wurtzite GaAs (P63mc) (+4.5% shear strain between [0001] and [11-20]) was studied in PET-MAD-S 1.6 (machine-learned potential), where its energy relative to the unstrained cell equals 4.790 meV/atom and its shear stress equals 1.510 GPa. Experiment gives GeSe (gamma, hexagonal layered, P63mc) a highest zone-centre phonon of 269 cm⁻¹ (Raman spectroscopy). Within r2SCAN+rVV10, GeSe (R-3m) (remark: without LO-TO splitting) is found to have a top optical phonon of 258 cm-1.